crystal & space group & system & theory & remark & result & experimental value \\
\hline
ZrN & Fm-3m & on the lattice of TiN & DFT-PBEsol & - & stiffness matrix element C44 130.9 GPa & - \\
WHfSe4 & P-6m2 & - & optB88-vdW & - & bulk elastic modulus 44 GPa & - \\
CaFe2PAs & I4mm & ε_[100] = -1%, uniaxial & DFT (LDA) & - & volume per atom 14.4 Å^3/atom & - \\
SiGe7 & Amm2 & ε_[010] = +1%, uniaxial & Tersoff (force field) & - & volume per atom 22.4 Å^3/atom & - \\
PtCoSi4 & R-3m & external pressure of 16 GPa & PW91 & - & DOS near EF (about ±0.4 eV) 0.196 states/eV per atom & - \\
Pb2HfTiO6 & P4/mmm & - & MACE-MPA-0 (machine-learned potential) & - & stiffness matrix element C44 79.89 GPa & - \\
Sr3HfTi2O9 & P4/mmm & ε_[001] = -2.4%, uniaxial & DFT-r2SCAN & - & a-axis lattice constant 4.015 angstrom; length of lattice vector c 11.61 angstrom; mass per unit volume 6.045 g cm⁻³; avg. NN distance rNN 2.113 angstrom; shortest O–neighbor distance in the first coordination shell 1.879 angstrom; maximum first-shell bond length around oxygen 2.031 angstrom & - \\
HfVO4 & P-4m2 & - & LDA+U & doubtful & harmonic mean of the directional hole effective masses 2.153 m0 & - \\
Cs2SnBr6 & Fm-3m & at the lattice parameters of Cs2SnI6 & HSEsol & - & theoretical band gap Eg 2.81 eV & - \\
Co2CuAl & Pmmm & on the lattice of Ta2CuAl & DFT-PBE & - & avg. NN distance rNN 2.540 angstrom; mean distance between the cobalt site and the 12 closest atoms 2.833 angstrom & - \\
HfZrGe2O8 & I-4 & +0.75% (001) biaxial strain & DFT-PBEsol & - & theoretical band gap Eg 3.98 eV & - \\
wurtzite ZnO & P63mc & - & DFT-PBEsol & - & Hill shear modulus 40.81 GPa; Hill Young's modulus EH 112.0 GPa; stiffness matrix element C11 204.2 GPa; stiffness matrix element C12 124.0 GPa; stiffness matrix element C13 109.1 GPa & shear modulus = 45.5 GPa (298 K, isotropic average from single-crystal elastic constants), Young's modulus = 116 GPa (ceramic, 298 K, 1.8% porosity), C11 = 207 GPa (wurtzite, 298 K), C12 = 121.1 GPa (zincite, single crystal, 298 K), C13 = 105.1 GPa (single crystal, 300 K) \\